Calculated properties

## Ga3Al4As7 in R3m, No. 160, R3m order with 14% unlike pairs
GGA-PBE results
calculated bandgap energy: 0.77 eV

## La4Mn3FeSi4 in Pmm2, +3% biaxial strain in the (001) plane, other dimensions held
GGA-PBEsol results
magnetic moment per atom: 0.43 μ_B/atom

## PdPtTe2 in P-3m1, No. 164
GGA-PBEsol results
elastic constant C13: 95.25 GPa
elastic constant C33: 183.6 GPa
elastic constant C44: 18.81 GPa
Poisson's ratio (Voigt–Reuss–Hill average): 0.415
speed of sound (longitudinal, polycrystalline): 3.776 km s⁻¹
S-wave velocity of the polycrystalline material: 1.438 km s⁻¹

## Hf4SO7 in P1, No. 1
LDA results
remark: doubtful
electron band mass: 2.42 mₑ

## AgAuI2 in P3m1, No. 156
PBE+D3(BJ) results
electron band mass: 0.17 mₑ

## InS, atomically thin sheet
GGA-PBEsol results
IP: 6.36 eV

## MgInAlO4 in Imma, No. 74, -2.25% biaxial strain in the (001) plane
GGA-PBEsol results
cell volume per atom: 10.9 Å^3/atom

## NaAuC2N2 in R-3, +1% biaxial strain in the (0001) plane
GGA-PBEsol results
strain energy Es: 0.167 meV atom⁻¹
mean in-plane stress σ∥ (positive = tensile): 0.294 GPa

## NiAs-type PdSb
GGA-PBEsol results
cell volume per atom: 20.2 Å^3/atom
experimental value: volume = 20.10 Å³/atom (diffraction)

## ZrTi5N6 in C2/m, No. 12
AM05 results
D(E) averaged from about 0.4 eV below to about 0.4 eV above EF: 0.386 states/eV per atom

## Ti2MoCo in P2/m, No. 10
GGA-PBEsol results
ΔEf: -0.11 eV atom⁻¹

## Ca2Au2Pb in P4/mbm, No. 127, +2% uniaxial strain along [110]
GGA-PBEsol results
D(E) averaged from about 0.2 eV below to about 0.2 eV above EF: 0.421 states/eV per atom

## α-GaAsO4 in P3121, -1.5% biaxial strain in the (11-20) plane
MACE-MPA-0 (machine-learned potential) results
strain energy Es: 1.476 meV atom⁻¹
mean in-plane stress σ∥ (positive = tensile): -1.043 GPa

## orthorhombic SiSe2 in Ibam, +1.5% biaxial strain in the (100) plane
r2SCAN+D3(BJ) results
calculated direct band gap: 2.372 eV

## HfZrSiPd in Pm, No. 6
PET-MAD-S 1.6 (machine-learned potential) results
ΔEf: -0.71 eV atom⁻¹

## Sn4Ge7Si in P3m1, No. 156
PET-OMAD-S (machine-learned potential) results
frequency of the lowest Γ-point optical mode (negative values denote imaginary frequencies): 19.92 1/cm